When a two-dimensional crystal of As2Se3 (+1.2% uniaxial strain in its plane, at right angles to a shortest lattice vector) is calculated with DFT-PBE, the theoretical E_gap is 0.66 eV.

When Ag4AsH in R-3m, No. 166 is calculated with MS2, the theoretical E_gap is 0.00 eV.

We ran GW (G0W0 from LDA) on fluorite TiO2 and found that its theoretical E_gap is 2.30 eV. When TiO2 (TiO2(B)) is measured, the band gap is 3.0 eV (n-type).

We ran DFT-PBE on TiSiO4 in C2 (+1% biaxial strain in the (100) plane) and found that its theoretical E_gap is 3.48 eV.

We ran DFT-HSE06 on the silver tantalum oxide AgTaO3 in R-3c, No. 167 (-0.75% uniaxial strain along [0001]) and found that its theoretical E_gap is 3.20 eV.

We ran LDA (VWN) on SnNiPF in P4/mmm, No. 123 (at 12 GPa) and found that its theoretical E_gap is 0.00 eV.

When cubic SrSnO3 is calculated with GW (G0W0 from LDA), the theoretical E_gap is 3.20 eV. As measured, SrSnO3 (Pnma) has a band gap of 4.0 eV (approximate value).

We ran DFT-PBEsol on GaZnAlO4 in R3m and found that its theoretical E_gap is 1.89 eV.

When the indium lithium oxide InLiO in P4/mmm, No. 123 (-2.25% biaxial strain in the (001) plane) is calculated with DFT-r2SCAN, the theoretical E_gap is 0.00 eV.

When the scandium indium nitride ScInN2 in P4/mmm, No. 123 (+1% uniaxial strain along [001]) is calculated with PBE+D3(BJ)-ATM, the theoretical E_gap is 0.51 eV.

We ran DFT-PBE on InGa2Al3N6 in Cm and found that its theoretical E_gap is 1.87 eV.

We ran DFT-PBE on AlGaNSb in Pc, No. 7 (+1.5% uniaxial strain along [001], other dimensions held) and found that its theoretical E_gap is 0.00 eV.

We ran DFT-r2SCAN on the yttrium scandium niobium oxide Y2ScNbO7 in Cm, No. 8 and found that its theoretical E_gap is 4.63 eV.

When the zirconium titanium niobium nitride ZrTiNb2N4 in C2/m, No. 12 (+1% uniaxial strain along [100]) is calculated with DFT-PBEsol, the theoretical E_gap is 0.00 eV.

When Mn2ZrTiO6 in R3 is calculated with DFT-HSE06, the theoretical E_gap is 3.36 eV.

We ran LAK on In5P3As2 in I-4m2 and found that its theoretical E_gap is 0.85 eV. Experimentally, In5P3As2 (alloy, F-43m) has a band gap of 0.93 eV (film, 4 K, photoluminescence).